[HSE] manganomanganic oxide (space group I41/amd): magnetic moment per atom = 0.00 μB/atom; vs experimental value: net moment = 0.264 μB/atom (the net moment of a spiral magnetic structure, on a single crystal)
[r²SCAN] Ba2LuScH2O4 (space group P3121): magnetic moment per atom = 0.00 μB/atom
[r²SCAN] Si5O2N2 (space group P21): magnetic moment per atom = 0.00 μB/atom
[r²SCAN] SrCuAs (space group P213): magnetic moment per atom = 0.00 μB/atom
[HSE06+D3] Mg3RuI8 (space group R-3m): magnetic moment per atom = 0.00 μB/atom
[r²SCAN] SrCu2SiSe4 (space group I-42m): magnetic moment per atom = 0.00 μB/atom
[HSE] rutile titanium(IV) oxide: magnetic moment per atom = 0.00 μB/atom
[vdW-DF3-opt2] indium tungsten selenide In6W4Se17 (space group P3): magnetic moment per atom = 0.00 μB/atom
[r2SCAN+rVV10] La5Ni2PtGa2Si3BrF (space group R3m) (remark: the magnetic order is undecided): magnetic moment per atom = 0.02 μB/atom
[r²SCAN] platinum silicide Pt6Si5 (space group P21/m): magnetic moment per atom = 0.00 μB/atom
[r²SCAN] LiGdMg6Ga8Al8O32 (space group P1) (remark: the magnetic order is undecided): magnetic moment per atom = 0.12 μB/atom
[r2SCAN+rVV10] zinc indium phosphide ZnIn3P4 (space group P-43m): magnetic moment per atom = 0.00 μB/atom
[r²SCAN] EuIr4B4 (space group P42/n) (remark: the magnetic order is undecided): magnetic moment per atom = 0.00 μB/atom
[r²SCAN] strontium scandium hafnium nitride SrScHf2N4 (space group Imma): magnetic moment per atom = 0.00 μB/atom
[r²SCAN] sodium magnesium molybdenum nitride Na4MgMoN4 (space group I222): magnetic moment per atom = 0.00 μB/atom
[r2SCAN+U] magnesium vanadium oxide Mg2VO3 (space group Immm): magnetic moment per atom = 0.00 μB/atom
[r2SCAN+rVV10] Ca4Zn2As2Te3 (space group P-3m1): magnetic moment per atom = 0.00 μB/atom
[r²SCAN] intermetallic ScNi4In (space group F-43m): magnetic moment per atom = 0.00 μB/atom
[r²SCAN] In2SiF6 (space group C2/m): magnetic moment per atom = 0.00 μB/atom
[HSE06+D3] copper selenophosphate (space group I-42m): magnetic moment per atom = 0.00 μB/atom
[r²SCAN] magnesium titanium tin selenide Mg2TiSn2Se8 (space group P212121): magnetic moment per atom = 0.00 μB/atom
[r2SCAN+rVV10] CsK3Sn2Cl8 (space group P1): magnetic moment per atom = 0.00 μB/atom
[r²SCAN] hafnium molybdate (space group Pmn21): magnetic moment per atom = 0.00 μB/atom
[r²SCAN] hafnium tantalum tin boride Hf3TaSn2B6 (space group P3m1): magnetic moment per atom = 0.00 μB/atom
[r²SCAN] cesium palladium carbide Cs6Pd3C4 (space group R-3): magnetic moment per atom = 0.00 μB/atom
[r²SCAN] yttrium nickel germanide YNiGe (space group P63/mmc): magnetic moment per atom = 0.12 μB/atom
[r2SCANh] strontium palladium oxide SrPd3O4 (space group Pm-3n): magnetic moment per atom = 0.00 μB/atom
[r²SCAN] molybdenum nickel boride Mo2Ni21B6 (space group Fm-3m) (remark: the magnetic order is undecided): magnetic moment per atom = 0.02 μB/atom
[r²SCAN] titanium gold nitride Ti4Au4N3 (space group R-3m): magnetic moment per atom = 0.00 μB/atom
[r²SCAN] NiPt2Sn3 (space group P63/mmc): magnetic moment per atom = 0.00 μB/atom
[r²SCAN] silver bismuth palladium fluoride Ag20Bi3PdF32 (space group I-42m) (remark: the magnetic order is undecided): magnetic moment per atom = 0.05 μB/atom
[optB86b-vdW] Cs2La2AsS2 (space group R-3m): magnetic moment per atom = 0.00 μB/atom